{"compound": "rhombohedral BaCa2Mg2In2", "space_group": "R-3m", "system": "point defect Pb_In, sublattice concentration 1/8", "method": "vdW-DF-C09", "near-Fermi-level density of states (DOS, window half-width ≈ 0.4 eV) [states/eV per atom]": 0.533}
{"compound": "gamma′-gallium(II) selenide", "space_group": "R-3m", "method": "HSE06+D3(BJ)", "arithmetic mean of the Voigt and Reuss shear moduli [GPa]": 23.24, "E_Hill [GPa]": 57.70, "Poisson's ratio (Voigt–Reuss–Hill average)": 0.242}
{"compound": "orthorhombic La2STe2(110) surface", "space_group": "Cmc21", "system": "8.7 Å thick", "method": "r²SCAN", "surface energy σ [J/m²]": 0.67}
{"compound": "Mg4PtPdGe2", "space_group": "P-6m2", "system": "(11-20) surface, 8.8 Å film", "method": "PET-MAD-S 1.6 (machine-learned potential)", "surface energy σ [J/m²]": 1.00}
{"compound": "rhombohedral SrTiO3 (STO)", "space_group": "R-3", "method": "r²SCAN+D3(BJ)-ATM+SOC", "calculated Eg [eV]": 4.15, "observed": "SrTiO3 (cubic perovskite, Pm-3m): band gap = 3.2 eV"}
{"compound": "tetragonal YIn6(101) surface", "space_group": "P4/nbm", "system": "7.7 Å thick", "method": "HSE06", "near-Fermi-level density of states (DOS, window half-width ≈ 0.2 eV) [states/eV per atom]": 0.418}
{"compound": "CaCuO2", "space_group": "P4/mmm", "system": "N substituting for O, 1 in 16", "method": "HSE06", "near-Fermi-level density of states (DOS, window half-width ≈ 0.4 eV) [states/eV per atom]": 0.184}
{"compound": "LaFeAl2O6", "space_group": "R3", "system": "F substituting for O (site 1 of 2), 16.7% F", "method": "r²SCAN", "remark": "not the ground state", "calculated gap between the highest occupied and lowest unoccupied levels [eV]": 1.141}
{"compound": "orthorhombic NiCu5Al6", "space_group": "Cmmm", "method": "r²SCAN+rVV10", "volume [Å³ per atom]": 12.6}
{"compound": "Cu2HgSiSeTe3", "space_group": "Cm", "system": "(010) surface, 8.5 Å film", "method": "r²SCAN", "remark": "doubtful: the cells may differ in a second way, such as a distortion that only some of them made, so their differences needn't come from the stated change", "E_vac − E_VBM [eV]": 5.41}
{"compound": "orthorhombic In2GeO", "space_group": "Fdd2", "method": "r²SCAN", "volume [Å³ per atom]": 21.8}
{"compound": "monoclinic Zn3Mo2O9", "space_group": "P21/m", "method": "HSE06", "a-axis length [angstrom]": 7.837, "length of lattice vector b [angstrom]": 7.132, "unit cell dimension c [angstrom]": 8.466, "conventional unit cell angle β [°]": 117.4, "observed": "a = 7.757, b = 7.132, c = 8.37 Å (diffraction, on the paper's own axes)"}
{"compound": "orthorhombic TiMo3Se6Te2", "space_group": "Imm2", "system": "point defect As_Se (next to 3 Mo), sublattice concentration 1/12", "method": "r²SCAN+D3(BJ)", "substitution energy E_sub [eV]": 1.47}
{"compound": "orthorhombic Ag2HgSnTe4", "space_group": "Fmm2", "method": "HSE06", "calculated Eg [eV]": 0.27}
{"compound": "hexagonal AlB2 (aluminum diboride)", "space_group": "P6/mmm", "system": "(10-11) face, 14.2 Å thick", "method": "HSE06", "calculated Eg [eV]": 0.00}
{"compound": "trigonal InGeTe3", "space_group": "P-31m", "method": "rVV10", "arithmetic mean of the Voigt and Reuss shear moduli [GPa]": 13.17, "E_Hill [GPa]": 33.96, "single-crystal elastic constant C11 [GPa]": 64.33, "single-crystal elastic constant C12 [GPa]": 23.33, "single-crystal elastic constant C13 [GPa]": 13.64, "single-crystal elastic constant C33 [GPa]": 31.32}
{"compound": "hexagonal La3Rh2In3", "space_group": "P-62m", "method": "vdW-DF3-opt1", "ΔEf [eV per atom]": -0.65}
{"compound": "rhombohedral Sr2CuO2Br(11-20) surface", "space_group": "R-3m", "system": "6.0 Å thick", "method": "PBEsol+U+D3", "remark": "doubtful: it includes the strain energy of another functional's geometry", "surface energy σ [J/m²]": 0.94}
{"compound": "tetragonal Mg5PdIn2", "space_group": "I4/mmm", "method": "PET-OMAD-S (machine-learned potential)", "ΔEf [eV per atom]": -0.22}
{"compound": "BaTiF6", "space_group": "R-3m", "system": "(11-20) surface, 3.7 Å film", "method": "HISS+SOC", "E_vac − E_VBM [eV]": 11.42}
{"compound": "triclinic Hf3Zr4CN6", "space_group": "P1", "system": "neutral point defect V_Zr (site 2 of 4), 28-atom simulation cell", "method": "HSE12s+SOC", "near-Fermi-level density of states (DOS, window half-width ≈ 0.4 eV) [states/eV per atom]": 0.218}
{"compound": "orthorhombic Ca2BN2Cl(001) surface", "space_group": "Pnma", "system": "9.0 Å thick", "method": "optB88-vdW", "remark": "doubtful: it includes the strain energy of another functional's geometry", "surface energy σ [J/m²]": 1.92}
{"compound": "AgCu7", "space_group": "P4/mmm", "system": "(110) surface, 9.2 Å film", "method": "EAM (force field)", "surface energy σ [J/m²]": 1.22}
{"compound": "In4Ga3Sb7", "space_group": "R3", "system": "neutral Ga vacancy, 28-atom cell, from the pure elements", "method": "r²SCAN", "formation energy [eV]": 2.60}